Computed values

4H-germanium / rSCAN / calculated smallest valence-to-conduction band gap at the same k-point: 0.261 eV
SnSb2Te4 (R-3m) / HSE06 / calculated smallest valence-to-conduction band gap at the same k-point: 0.337 eV
ordered AlAs0.5Sb0.5(11-20) surface (R3m), film thickness 4.2 Å / HSE06@PBE / calculated smallest valence-to-conduction band gap at the same k-point: 2.459 eV
ordered Hf0.5Zr0.5O2(001) surface (P-421m), film thickness 6.4 Å / GLLB-SC / calculated smallest valence-to-conduction band gap at the same k-point: 7.311 eV
anatase TiO2 (I41/amd), (110) surface, 5.3 Å film / PBE+U / calculated smallest valence-to-conduction band gap at the same k-point: 3.477 eV; vs measured: bulk TiO2 (anatase, I41/amd): smallest direct gap = 3.5 eV
magnesium oxide(001) surface, film thickness 4.2 Å / HSE06@PBE / calculated smallest valence-to-conduction band gap at the same k-point: 4.929 eV; vs measured: bulk MgO (rock salt, Fm-3m): band gap = 7.83 eV
AlGa2P3(100) surface (Cmc21), film thickness 5.8 Å / PBE0@PBE / calculated smallest valence-to-conduction band gap at the same k-point: 2.937 eV
SnSiO4 (Pmn21), (100) surface, 9.0 Å film / RPBE / calculated smallest valence-to-conduction band gap at the same k-point: 0.215 eV
Rb5H4Cl (I4/mmm), (001) surface, 6.2 Å film / r2SCAN / calculated smallest valence-to-conduction band gap at the same k-point: 3.368 eV
GaAl2N3(11-20) surface (P3m1), film thickness 6.2 Å / PBEsol / calculated smallest valence-to-conduction band gap at the same k-point: 2.157 eV; vs measured: GaAl2N3 (alloy, P63mc): band gap = 4.87 eV (film, optical transmittance and reflectance)
GaInO3(10-11) surface (R-3), film thickness 8.6 Å / PBEsol / calculated smallest valence-to-conduction band gap at the same k-point: 1.224 eV; vs measured: bulk GaInO3 (β-Ga2O3 type, C2/m): band gap = 3.3 eV (approximate)
ordered Ge0.5Si0.5O2(110) surface (C2221), film thickness 14.9 Å / PBE0@PBE / calculated smallest valence-to-conduction band gap at the same k-point: 7.034 eV
ordered Ga0.4Al0.6As (Imm2) / PBE0@PBE / calculated smallest valence-to-conduction band gap at the same k-point: 2.378 eV
YSc4N5(001) surface (I4/m), film thickness 6.8 Å / r2SCAN / calculated smallest valence-to-conduction band gap at the same k-point: 0.628 eV
In3PAsSb (Cm) / r2SCAN (remark: doubtful: the gap is so narrow that the bands may be crossed or inverted) / calculated smallest valence-to-conduction band gap at the same k-point: 0.103 eV
ordered W0.5Mo0.5Se1.5Te0.5 (Pmc21), sheet, layer number N = 1 / HSE06@PBE / calculated smallest valence-to-conduction band gap at the same k-point: 1.964 eV
ordered InSe0.75S0.25 (Pm), sheet, 2-layer-thick film / r2SCAN+rVV10 / calculated smallest valence-to-conduction band gap at the same k-point: 1.577 eV
zinc-blende GaN (F-43m), (110) surface, 6.4 Å film / PBE / calculated smallest valence-to-conduction band gap at the same k-point: 1.796 eV; vs measured: bulk GaN (cubic, F-43m): band gap = 3.3 eV
ordered AlP0.2As0.8(100) surface (Imm2), film thickness 6.0 Å / HSE06@PBE / calculated smallest valence-to-conduction band gap at the same k-point: 1.163 eV
brizziite (sodium antimonate), (11-20) surface, film thickness 10.7 Å / LDA / calculated smallest valence-to-conduction band gap at the same k-point: 2.062 eV; vs measured: bulk NaSbO3 (ilmenite, R-3): band gap = 3.6 eV
In2AlP2As(11-20) surface (P3m1), film thickness 6.2 Å / LDA / calculated smallest valence-to-conduction band gap at the same k-point: 0.661 eV
cadmium telluride(110) surface, film thickness 9.3 Å / HSE06 / calculated smallest valence-to-conduction band gap at the same k-point: 2.271 eV; vs measured: bulk CdTe (β, F-43m): band gap = 1.44 eV (300 K)
InAl2P3, (010) film, parent-cubic {110} orientation, thickness of about 12 Å, with replacement of the outermost phosphorus by nitrogen / HSE06@PBE / calculated smallest valence-to-conduction band gap at the same k-point: 1.071 eV
alpha-cristobalite silica(100) surface, film thickness 10.2 Å / PBE / calculated smallest valence-to-conduction band gap at the same k-point: 2.251 eV; vs measured: bulk SiO2 (P42/mnm): optical gap = 8.75 eV (single crystal, 290 K, optical absorption threshold)
ZrSSe (P-3m1) / HSE06 / calculated smallest valence-to-conduction band gap at the same k-point: 1.922 eV
O1-nickel dioxide, sheet, 3-layer-thick film / LDA / calculated smallest valence-to-conduction band gap at the same k-point: 1.098 eV
Si2CGe (Pmn21), (100) surface, 8.6 Å film / PBE / calculated smallest valence-to-conduction band gap at the same k-point: 0.767 eV
4H-tin disulfide (P63mc) / LDA / calculated smallest valence-to-conduction band gap at the same k-point: 1.444 eV; vs measured: SnS2 (CdI2 type, P-3m1): smallest direct gap = 2.88 eV (single crystal, forbidden direct transitions, optical absorption)
1T-tin diselenide, sheet, 4-layer-thick film / HSE06@PBE / calculated smallest valence-to-conduction band gap at the same k-point: 1.462 eV; vs measured: bulk SnSe2 (CdI2 type, P-3m1): smallest direct gap = 1.62 eV (single crystal, 300 K, forbidden direct transitions, optical absorption edge)
beta-hafnium nitride bromide, sheet, 3-layer-thick film / HSEsol / calculated smallest valence-to-conduction band gap at the same k-point: 3.458 eV
ordered In0.5Sc0.5N(010) surface (Cm), film thickness 8.9 Å / PBE0 / calculated smallest valence-to-conduction band gap at the same k-point: 2.934 eV
ordered In0.5Ga0.5S (R3m), sheet, 3-layer-thick film / LDA / calculated smallest valence-to-conduction band gap at the same k-point: 1.001 eV